DFT results

crystal	symmetry	system	experiment	functional	remark	result
orthorhombic PbSnO$_3$	Cmcm, #63	-	-	MACE-MPA-0+D3(BJ) (machine-learned potential)	-	shear modulus (Hill average) 46.39 GPa; Young's modulus (Hill average) 118.1 GPa; Poisson's ratio (Hill average) 0.273
trigonal ordered Ga$_{0.5}$Al$_{0.5}$As$_{0.5}$Sb$_{0.5}$	P3m1, #156	on the lattice of GaAlPSb	-	PET-OMat-S (machine-learned potential)	-	shear modulus (Hill average) 31.67 GPa; Young's modulus (Hill average) 82.53 GPa; elastic constant C11 118.7 GPa; elastic constant C12 52.21 GPa; elastic constant C13 38.19 GPa; elastic constant C33 134.3 GPa
tetragonal ordered CaZr$_{0.5}$Ti$_{0.5}$O$_3$	P4mm, #99	-	-	DFT-PBEsol	-	shear modulus (Hill average) 39.02 GPa; Young's modulus (Hill average) 104.5 GPa; elastic constant C11 241.4 GPa; elastic constant C12 77.09 GPa; elastic constant C13 87.37 GPa
hexagonal Be$_5$Zr	P6/mmm, #191	-	-	PET-OMAD-S (machine-learned potential)	-	shear modulus (Hill average) 97.88 GPa; Young's modulus (Hill average) 228.0 GPa; elastic constant C11 211.0 GPa; elastic constant C12 86.55 GPa; elastic constant C13 40.98 GPa; elastic constant C33 260.0 GPa
ZnTe	-	-	shear modulus = 23.5 GPa, Young's modulus = 61 GPa (literature aggregate value), C11 = 72.2 GPa (cubic), C12 = 40.7 GPa (300 K), C44 = 31.15 GPa (cubic, single crystal, 298 K, constant E)	DFT (LDA)	-	shear modulus (Hill average) 22.53 GPa; Young's modulus (Hill average) 59.34 GPa; elastic constant C11 73.33 GPa; elastic constant C12 44.28 GPa; elastic constant C44 30.24 GPa
MoCrC2	P63/mmc	-	-	PET-OMat-S (machine-learned potential)	-	shear modulus (Hill average) 238.3 GPa; Young's modulus (Hill average) 582.3 GPa; elastic constant C11 583.7 GPa; elastic constant C12 169.3 GPa; elastic constant C13 225.9 GPa; elastic constant C33 769.6 GPa
Cu	-	-	shear modulus = 48.3 GPa (293 K, isotropic aggregate), Young's modulus = 130 GPa (fcc), C11 = 169 GPa (fcc), C12 = 121.4 GPa (A1, single crystal, 298 K, adiabatic), C44 = 75 GPa (single crystal, 300 K)	PET-OMat-S (machine-learned potential)	-	shear modulus (Hill average) 48.93 GPa; Young's modulus (Hill average) 132.0 GPa; elastic constant C11 177.9 GPa; elastic constant C12 128.9 GPa; elastic constant C44 77.46 GPa; highest zone-centre vibration of the computed cell 243.6 cm⁻¹
trigonal GaBNP	P3m1, #156	-	-	PET-OMat-S (machine-learned potential)	-	shear modulus (Hill average) 113.2 GPa; Young's modulus (Hill average) 270.9 GPa; elastic constant C11 314.2 GPa; elastic constant C12 72.61 GPa; elastic constant C13 35.33 GPa; elastic constant C33 426.1 GPa
Sc2InAlO6	R3	-	-	SevenNet-0 (machine-learned potential)	-	shear modulus (Hill average) 75.99 GPa; Young's modulus (Hill average) 199.2 GPa; elastic constant C11 306.4 GPa; elastic constant C12 151.4 GPa; elastic constant C13 111.9 GPa; elastic constant C33 236.8 GPa
trigonal ordered InP$_{0.5}$As$_{0.5}$	P3m1, #156	-	-	PET-OMAD-S+D3(BJ) (machine-learned potential)	-	shear modulus (Hill average) 26.97 GPa; Young's modulus (Hill average) 70.95 GPa; elastic constant C11 102.2 GPa; elastic constant C12 51.01 GPa; elastic constant C13 37.99 GPa; elastic constant C33 118.2 GPa
monoclinic Ga$_7$P$_6$As	Cm, #8	-	-	PET-MAD-S 1.6 (machine-learned potential)	-	shear modulus (Hill average) 48.01 GPa; Young's modulus (Hill average) 118.9 GPa; Poisson's ratio (Hill average) 0.238; Vickers hardness (empirical estimate) 7.249 GPa; longitudinal speed of sound in a polycrystal 5.686 km/s; transverse speed of sound in a polycrystal 3.334 km/s
ScPd3	Pm-3m	on the lattice of LaPd3	-	PET-OMat-S (machine-learned potential)	-	shear modulus (Hill average) 28.09 GPa; Young's modulus (Hill average) 72.74 GPa; elastic constant C11 86.73 GPa; elastic constant C12 45.29 GPa; elastic constant C44 34.44 GPa; Poisson's ratio (Hill average) 0.295
TaMo3C4	Pm-3m	on the lattice of TaV3C4	-	DFT-r2SCAN	-	shear modulus (Hill average) 241.4 GPa; Young's modulus (Hill average) 625.2 GPa; elastic constant C11 1048 GPa; elastic constant C12 237.8 GPa; elastic constant C44 168.4 GPa
InN	-	-	C12 = 104 GPa (wurtzite, 300 K); InN (P63mc): C11 = 225 GPa (film, grazing-incidence inelastic x-ray scattering), C13 = 108 GPa (film, grazing-incidence inelastic x-ray scattering), C33 = 265 GPa (film, grazing-incidence inelastic x-ray scattering)	DFT-PBEsol	doubtful	shear modulus (Hill average) 51.27 GPa; Young's modulus (Hill average) 136.6 GPa; elastic constant C11 210.6 GPa; elastic constant C12 110.7 GPa; elastic constant C13 88.99 GPa; elastic constant C33 219.8 GPa
monoclinic MnCoTe$_2$S$_2$	Pm, #6	-	-	PET-OMat-S (machine-learned potential)	-	shear modulus (Hill average) 61.57 GPa; Young's modulus (Hill average) 156.7 GPa
rock-salt LiBr	-	-	shear modulus = 15.02 GPa (NaCl structure, polycrystal, 298 K, Voigt-Reuss-Hill average of single-crystal constants, from single-crystal elastic constants), Young's modulus = 37.67 GPa (NaCl structure, polycrystal, 298 K, Voigt-Reuss-Hill average of single-crystal constants, from single-crystal elastic constants), C11 = 39.4 GPa (rocksalt), C12 = 18.8 GPa (rock salt, single crystal), C44 = 18.85 GPa (300 K)	SCAN	-	shear modulus (Hill average) 19.17 GPa; Young's modulus (Hill average) 47.08 GPa; elastic constant C11 51.07 GPa; elastic constant C12 17.71 GPa; elastic constant C44 21.04 GPa
cubic Ba$_2$AlTaO$_6$	Fm$\bar{3}$m, #225	-	-	r²SCAN+rVV10	-	shear modulus (Hill average) 109.9 GPa; Young's modulus (Hill average) 274.8 GPa; Poisson's ratio (Hill average) 0.250; longitudinal speed of sound in a polycrystal 6.568 km/s; transverse speed of sound in a polycrystal 3.791 km/s
TiCuAl	P3m1	-	-	DFT-PBE	doubtful	shear modulus (Hill average) 40.59 GPa; Young's modulus (Hill average) 107.9 GPa; elastic constant C11 156.4 GPa; elastic constant C12 73.94 GPa; Poisson's ratio (Hill average) 0.330; longitudinal speed of sound in a polycrystal 5.594 km/s
trigonal CoAuCu	P3m1, #156	-	-	EAM (force field)	-	shear modulus (Hill average) 38.12 GPa; Young's modulus (Hill average) 105.2 GPa; elastic constant C11 213.7 GPa; elastic constant C12 120.9 GPa; elastic constant C13 106.7 GPa; elastic constant C33 223.4 GPa
trigonal InGaAlN$_3$	P3m1, #156	-	-	SevenNet-0 (machine-learned potential)	-	shear modulus (Hill average) 75.28 GPa; Young's modulus (Hill average) 195.7 GPa; elastic constant C11 281.1 GPa; elastic constant C12 109.2 GPa; elastic constant C13 89.27 GPa; elastic constant C33 329.2 GPa
trigonal ordered In$_{0.75}$Al$_{0.25}$N	P3m1, #156	-	-	DFT-PBEsol	-	shear modulus (Hill average) 61.47 GPa; Young's modulus (Hill average) 162.1 GPa; elastic constant C11 230.8 GPa; elastic constant C12 107.6 GPa; elastic constant C13 96.94 GPa
tetragonal Hf$_4$NbN$_5$	I4/mmm, #139	-	-	PET-OMat-S (machine-learned potential)	-	shear modulus (Hill average) 128.5 GPa; Young's modulus (Hill average) 331.2 GPa; elastic constant C11 436.3 GPa; elastic constant C12 227.6 GPa; elastic constant C13 132.7 GPa; elastic constant C33 495.1 GPa
monoclinic InAl$_2$AsP$_2$	Cm, #8	-	-	PET-OMAD-S (machine-learned potential)	-	shear modulus (Hill average) 34.96 GPa; Young's modulus (Hill average) 90.22 GPa; Poisson's ratio (Hill average) 0.290; Vickers hardness (empirical estimate) 5.280 GPa; longitudinal speed of sound in a polycrystal 5.640 km/s; transverse speed of sound in a polycrystal 3.067 km/s
delta-ZrH$_2$	-	-	-	PET-MAD-S 1.6 (machine-learned potential)	doubtful: the cell is unstable against strain in DFT	shear modulus (Hill average) 29.55 GPa; Young's modulus (Hill average) 80.35 GPa; elastic constant C11 110.7 GPa; elastic constant C12 87.52 GPa; elastic constant C44 54.21 GPa; Poisson's ratio (Hill average) 0.359